Simulation summary

Mn2NiWO6 (space group R3) | PBE+U | net magnetic moment: 0.20 μB/atom
ordered Cd0.2Hg0.2Zn0.6Se (space group Imm2), +1% biaxial strain in the (001) plane | Stillinger-Weber (force field) | energy relative to the unstrained cell: 1.505 meV/atom | mean in-plane stress, positive in tension: 0.964 GPa
NaScSe2 (space group P3m1) | r²SCAN | formation energy: -1.77 eV/atom
DyIrAl2 (space group Cmcm) | PBEsol (remark: not the ground state) | formation energy: -0.81 eV/atom
Hf2Ni3CuGa2 (space group P3m1) | PET-OMat-S (machine-learned potential) | formation energy: -0.52 eV/atom
CaRuC (space group P4/nmm) | PBEsol | formation energy: 0.06 eV/atom
VSi2 (space group I4/mmm), on the lattice of VGe2 | PET-OMat-S (machine-learned potential) | elastic constant C44: 124.0 GPa | Poisson's ratio (Hill average): 0.190 | longitudinal speed of sound in a polycrystal: 7.478 km/s | transverse speed of sound in a polycrystal: 4.625 km/s | elastic Debye temperature: 616.8 K; vs expt.: unstrained VSi2 (P6222): Poisson's ratio 0.158 (single crystal, Hill average of measured single-crystal elastic constants), Debye temperature 660 K (calorimetric, low-temperature specific heat); unstrained VSi2 (P6422): longitudinal speed of sound 8.76 km/s (by ultrasonic measurement), transverse speed of sound 5.54 km/s (by ultrasonic measurement)
GdSn (space group Pm-3m), on the lattice of LaSn | PBEsol+U | net magnetic moment: 3.78 μB/atom
Nb2Ti2BiSb (space group I4mm), on the lattice of Zr2Ti2BiSb | HSE06 | calculated band gap: 0.00 eV
ScZrTaO6 (space group P42nm), +1.5% shear strain between [001] and [110] | PBEsol | hole mass (harmonic mean over directions): 2.035 m_e | energy relative to the unstrained cell: 0.665 meV/atom | shear stress: 1.405 GPa
Na2BrI (space group P4/mmm) | HSE06 | volume: 30.9 Å³/atom
Mn6NiAl (space group Pm-3) | MS-PBEl | density of states within about 0.2 eV of the Fermi level: 0.698 states/eV per atom | spin polarisation near the Fermi level: -40.84 % | largest spin moment on one atom: 3.611 μB
LaPt2GeSb (space group P4/nmm) | OFR2 | calculated band gap: 0.00 eV
4H-SiC | r²SCAN | mean electron effective mass: 0.35 m_e; vs expt.: electron mass 0.36 m_e (4H, 300 K)
HfGeO4 (space group Cmmm) | HSE06 | onset of strong absorption (10 per μm): 6.742 eV | reflectance at 589 nm: 10.47 % | refractive index at 589 nm: 1.957 | extinction coefficient at 589 nm: 0.000 | extinction coefficient at 193 nm: 0.098
L12 UAl3, +0.75% uniaxial strain along [001] | LDA (remark: not the ground state) | calculated band gap: 0.00 eV; vs expt.: unstrained UAl3 (Pm-3m): band gap 0 eV (a metal, no gap)